We ran HSE03 on CdSc2S4 [P-42m, no. 111] and found that its lowest zone-center optical phonon frequency (negative if imaginary) is 73.43 1/cm. We ran DFT (PBEsol) on IGZO [R3m, no. 160] (+1% uniaxial strain along [0001]) and found that its ΔE vs. the undeformed cell is 0.650 meV atom⁻¹ and its uniaxial normal stress (compression negative) is 1.797 GPa. When LaNb2Ru3 [P4/mmm, no. 123] is calculated with HSE06 hybrid DFT, the V/N is 18 Å³ per atom. When Cs2CaI4 [I4/mmm] (-0.8% biaxial strain in the (001) plane) is calculated with r2SCAN meta-GGA, the length of lattice vector a is 6.081 Å, the unit-cell edge length c is 19.38 Å, the ρ is 3.771 g/cc, the average distance from each atom to its closest neighbor is 3.294 Å, the smallest first-neighbour distance of calcium is 3.040 Å and the longest Ca–neighbour distance in the first coordination sphere is 3.136 Å. We ran DFT (PBEsol) on BeZnTe2 [R3m] (+4.5% biaxial strain in the (0001) plane) and found that its computed minimum direct energy gap is 1.484 eV. When Ga5Al3Sb7As [Pm, no. 6] is calculated with DFT (PBEsol), the hole effective mass m_h* harmonically averaged over directions is 0.086 m0, the highest zone-center phonon frequency of the computed cell is 330.3 1/cm and the ΔH_mix relative to Ga5Al3Sb8 (Amm2) and Ga5Al3As8 (Amm2) is 16.54 meV atom⁻¹. We ran r2SCAN meta-GGA on In4SbPBi2 [I-4, no. 82] and found that its V/N is 34 Å³ per atom. When AgSn2 [R-3m, no. 166] is calculated with r2SCAN meta-GGA, the ρ is 7.471 g/cc, the average distance from each atom to its closest neighbor is 2.937 Å, the length of lattice vector a is 4.584 Å, the unit-cell edge length c is 12.65 Å and the mean bond length between the Ag site and its 8 nearest neighbours is 2.939 Å. We ran r2SCAN+D3(BJ)-ATM on La4Y2O9 [P-3m1, no. 164] and found that its electron band mass is 1.17 m0. We ran HSE06+BSE on KClF2 [C2/m, no. 12] and found that its exciton binding energy (lowest direct state) is 4.822 eV. We ran PBEsol0 on NaGdSe2 [R-3m, no. 166] and found that its lowest zone-center optical phonon frequency (negative if imaginary) is 111.1 1/cm. When VNi2Ga [P4/mmm, no. 123] is calculated with r2SCAN meta-GGA, the N(E) within ~0.2 eV of E_F is 0.917 states/eV per atom, the mean Fermi velocity ⟨v_F⟩ is 3.203 10⁵ m/s, the orientationally averaged unscreened plasma frequency is 5.525 eV, the Drude plasma frequency for light polarized in the basal plane is 5.427 eV, the free-carrier plasma energy in the c direction is 5.715 eV and the ρ_0λ averaged over transport directions is 6.916 10⁻¹⁶ Ω m². We ran DFT (PBEsol) on TaRuNiCu [I-4m2, no. 119] and found that its N(E) within ~0.2 eV of E_F is 0.621 states/eV per atom, its mean Fermi velocity ⟨v_F⟩ is 3.815 10⁵ m/s, its G_H is 81.86 GPa, its aggregate Young's modulus Y (VRH) is 220.7 GPa, its second-order elastic constant C11 is 295.0 GPa and its second-order elastic constant C12 is 196.8 GPa. When Nb3Au2 [I4/mmm, no. 139] (+2.4% biaxial strain in the (001) plane) is calculated with r2SCAN meta-GGA (remark: without LO-TO splitting), the highest Γ-point phonon frequency is 244 1/cm. Measurements on Cu (Fm-3m) find a volume of 11.49 Å³/atom (180 K, diffraction). When fcc copper is calculated with GFN1-xTB (tight binding), the V/N is 14 Å³ per atom. We ran HSE06 hybrid DFT on ZnCd4S3Te2 [P1, no. 1] (remark: doubtful: it includes the strain energy of another functional's geometry) and found that its ΔH_mix relative to Zn5S3Te2 (C2) and Cd5S3Te2 (C2) is 4.745 meV atom⁻¹. We ran r2SCAN meta-GGA on Ru2Rh [C2/c, no. 15] and found that its N(E) within ~0.2 eV of E_F is 0.851 states/eV per atom and its ρ_0λ averaged over transport directions is 6.661 10⁻¹⁶ Ω m². When Cs2Li2ThO4 [C2/m, no. 12] is calculated with HSE06 hybrid DFT, the bulk elastic modulus is 48 GPa. As measured, WC (P-6m2) has a volume of 10.32 Å³/atom (diffraction). We ran SevenNet-0 (machine-learned potential) on hexagonal tungsten carbide [P-6m2, no. 187] and found that its V/N is 11 Å³ per atom. We ran DFT (PBEsol) on AgAlSiS4 [I-4, no. 82] and found that its hole effective mass m_h* harmonically averaged over directions is 1.334 m0, its G_H is 19.74 GPa, its aggregate Young's modulus Y (VRH) is 51.31 GPa, its second-order elastic constant C11 is 62.31 GPa and its second-order elastic constant C12 is 22.65 GPa. When NaH2I [Pmmn, no. 59] is calculated with HLE16 (remark: doubtful), the hole effective mass m_h* harmonically averaged over directions is 2.034 m0. When loellingite iron diarsenide (at 4 GPa) is calculated with DFT (PBEsol) (remark: without LO-TO splitting), the highest Γ-point phonon frequency is 357 1/cm. When Zr6MoSn [Pm-3, no. 200] is calculated with HSE06 hybrid DFT, the ΔH_f is -0.1 eV/atom. We ran BLYP on PtNiCuAl3 [Amm2, no. 38] and found that its computed E_gap is 0.0 eV.